pyrochlore In2Mn2O7; PBEsol; lattice parameter along the a axis 9.713 Å [expt.: a = 9.711 Å (cubic pyrochlore, 300 K, powder XRD)]
CuPt-ordered GaP0.5As0.5, (11-20) facet, t_film = 3.9 Å; PET-OMat-S (machine-learned potential); surface energy 0.49 J/m^2